First-principles data

According to r2SCAN+U, the (0001) surface of Fe2MoO6 in R3m has a γ_surf of 0.54 J/m^2. In experiments on InSb (F-43m), the shear modulus is 23 GPa (isotropic average) and the Young's modulus is 61.9 GPa (zincblende, isotropic polycrystal average). According to r2SCAN+rVV10, InSb-I has a shear modulus of elasticity of 22 GPa and an E-modulus of 58 GPa. According to r²SCAN, CaMn2GeN4 in No. 1 has a mass density of 5.11 g/cm3, a decomposition energy (negative if stable) of 71 meV per atom, a cohesive energy of 4.57 eV atom⁻¹ and a D(EF) of 0.13 per eV per atom. At the HSE06 level, Ba3Sr6La6Al6Re4O35 in No. 71 shows a cell volume per atom of 12.7 Å³/atom. According to r²SCAN, Ti3B2 in No. 65 has a cell volume per atom of 12.6 Å³/atom. In the lab, Zn2TiO4 (cubic inverse spinel, Fd-3m) shows an optical gap of 3.44 eV (direct Tauc plot, phase assigned within multiphase powder, diffuse reflectance Tauc plot). According to HSE06, Zn2TiO4 in P4322 has a calculated direct band gap of 4.16 eV. According to r²SCAN, Mg3NbO5 in P1 has a calculated bandgap energy of 0.76 eV. In experiments on MnNi3 (Pm-3m), the volume is 11.60 Å³/atom (diffraction). According to r²SCAN, Cu3Au-type MnNi3 has a cell volume per atom of 11.2 Å³/atom. At the r2SCAN+rVV10 level, Zn2Nb2Se5 in P3 shows a mass density of 6.10 g/cm3, a decomposition energy (negative if stable) of 91 meV per atom, a cohesive energy of 4.24 eV atom⁻¹ and a D(EF) of 0.19 per eV per atom. At the r²SCAN level, a (10-12)-oriented Ti3C surface in No. 194 shows a work function of 3.43 eV. At the HSE06 level, FeO(O2) in No. 74 shows a calculated bandgap energy of 0.00 eV. At the HSE06 level, TiIrP in No. 186 shows a calculated bandgap energy of 0.06 eV. At the r²SCAN level, Ca3RuCu2 in No. 141 shows a cell volume per atom of 29.9 Å³/atom. At the r²SCAN level, HgMnS2 in No. 160 shows a B0 of 59 GPa. At the r2SCAN+rVV10 level, Cr3OsO6F2 in No. 18 shows a mass density of 6.55 g/cm3, a decomposition energy (negative if stable) of 47 meV per atom and a cohesive energy of 5.43 eV atom⁻¹. At the r²SCAN level, a (010)-oriented TiTaOs8 surface in No. 6 shows a γ_surf of 2.59 J/m^2. According to r²SCAN, BaMgTaN3 in No. 15 (no spin) has a calculated bandgap energy of 1.97 eV. According to r²SCAN, MgFeCo2 in No. 160 has a mass density of 6.13 g/cm3, a decomposition energy (negative if stable) of 198 meV per atom, a cohesive energy of 3.87 eV atom⁻¹ and a D(EF) of 0.58 per eV per atom. At the r2SCAN+U level, Fe12V5O26(PO4) in No. 5 shows a calculated bandgap energy of 1.01 eV. According to r²SCAN, the (100) surface of P3N5 in P21/c has a γ_surf of 0.99 J/m^2. At the r²SCAN level, CaMg2Te3 in No. 62 shows a cell volume per atom of 33.4 Å³/atom. According to r²SCAN, LaFeGa5Ge in No. 99 has a ΔEf of -0.33 eV atom⁻¹. According to r2SCAN+rVV10, TaC2O6 in Pbam has a mass density of 3.42 g/cm3, a decomposition energy (negative if stable) of 113 meV per atom and a cohesive energy of 6.45 eV atom⁻¹. According to r2SCAN+rVV10, PdTe5 in No. 10 has a mass density of 7.19 g/cm3, a decomposition energy (negative if stable) of 29 meV per atom, a cohesive energy of 2.97 eV atom⁻¹ and a D(EF) of 0.38 per eV per atom.